* BaCoO2H in P4/mmm: PBEsol magnetic moment 0.4 μB/atom
* MoSn2S4Se2 in C2/m: OFR2 magnetic moment 0.2 μB/atom
* UCuAs2 in P4/nmm: r2SCAN magnetic moment 0.6 μB/atom [experimental value: saturation moment per atom = 0.3175 μB (single crystal, magnetisation)]
* Mg2CrTaN4 in P2/m, -1.5% uniaxial strain along [100]: PBEsol magnetic moment 0.0 μB/atom
* Cr2Ti2HfN5 in R3m, rhombohedral: optB86b-vdW magnetic moment 0.5 μB/atom
* LaMnTiSi2 in I-4m2, on the lattice of LaMnTiGe2: PBEsol magnetic moment 0.3 μB/atom
* SnMnCl6 in P312, trigonal, using the MgSnCl6 cell parameters: PBEsol+U+SOC magnetic moment 0.6 μB/atom
* GaMo4Te4Se4 in F-43m, cubic, (001) in-plane biaxial strain of -0.75%: r2SCAN magnetic moment 0.1 μB/atom
* CrGa2TeO8 in Cmmm, orthorhombic: r2SCAN magnetic moment 0.2 μB/atom
* FeReGe in P63/mmc, hexagonal: WC magnetic moment 0.7 μB/atom
* Mn4Sc2SiGeC2 in Amm2, orthorhombic: LDA magnetic moment 0.6 μB/atom
* CrTlCs2F6 in Fm-3m, cubic: PBEsol magnetic moment 0.3 μB/atom
* CoMn2TiO6 in R3: HSE06 magnetic moment 0.5 μB/atom
* thulium oxyselenide in P-3m1, trigonal, using the Tm2O2S cell parameters: PBEsol magnetic moment 0.8 μB/atom
* strontium cobalt tungstate in Fm-3m, cubic: vdW-DF-cx magnetic moment 0.3 μB/atom
* PtFeMnTi in Pmmm, orthorhombic, +2.4% strain along [001], no Poisson relaxation: MVS (remark: doubtful) magnetic moment 1.2 μB/atom
* Ni2Co7 in P-31m, trigonal: r2SCAN magnetic moment 1.6 μB/atom
* Ta2RuCo in P4/mmm, at 4 GPa: PBEsol magnetic moment 0.0 μB/atom
* HfZrV2O8 in P422: PBEsol magnetic moment 0.2 μB/atom
* PtPdMnO6 in P-31c, trigonal: HSE06 magnetic moment 0.3 μB/atom
* FePdMg2N in P4/mmm: PBEsol+SOC magnetic moment 0.0 μB/atom
* Ni3Co3NbTa in Amm2, orthorhombic: rMS-RPBEl magnetic moment 0.2 μB/atom
* Ni15CoFe4 in P4/mmm, tetragonal, P = 3 GPa: HSE06 magnetic moment 1.4 μB/atom
* Co8Ag in I4/mmm, tetragonal: AM05 magnetic moment 1.5 μB/atom